Simulation summary

Formula, Space group, Case, Method, Remark, Calculated VBM–CBM gap [eV], observed
potassium hexachlorostannate, Fm-3m, "uniaxial [110] strain of +2.4%, laterally clamped", GW (G0W0@PBE), -, 4.74, -
zirconium(IV) nitride, I-43d, -, HSE06@PBE, -, 2.73, "Zr3N4 (cubic (c-Zr3N4), I-43d): band gap = 1.6 eV"
rutile-type vanadium(II) fluoride, -, "biaxial ε_∥ = +1%, (001) plane", revPBE+U, -, 1.87, -
CdCl2, R-3m, -, hybrid DFT (HSE06), -, 4.65, "band gap = 6.4 eV (single crystal, near-normal-incidence reflectance)"
BiSbTe4, Pmn2_1, -, r2SCAN+rVV10, -, 0.00, -
zirconia, P4_2/nmc, -, DFT (r2SCAN), -, 4.60, band gap = 5.8 eV (tetragonal)
pyrochlore silver tantalate, Fd-3m, "biaxial ε_∥ = +2.4%, (110) plane", hybrid DFT (HSE06), -, 2.36, -
orthorhombic yttrium chromite, -, "biaxial ε_∥ = -2%, (100) plane", revTPSS, not the ground state, 1.39, -
TlSbO3, R-3, -, DFT (r2SCAN), doubtful, 2.92, -
ordered Si0.5Ge0.5, P3m1, "biaxial ε_∥ = +0.75%, (0001) plane", r2SCAN0, -, 1.89, "Si0.5Ge0.5 (alloy, amorphous): optical gap = 1.43 eV (film, hydrogenated a-Si,Ge:H, about 50 at.% Ge, magnetron sputtered, Tauc plot)"
CsAg3O2, P-3m1, "biaxial ε_∥ = +1.6%, (0001) plane", HSE06@PBE, -, 2.56, -
Zn2HfSnO6, R3, uniaxial strain ε = +0.5% along [11-20], HSE06@PBE, -, 4.54, -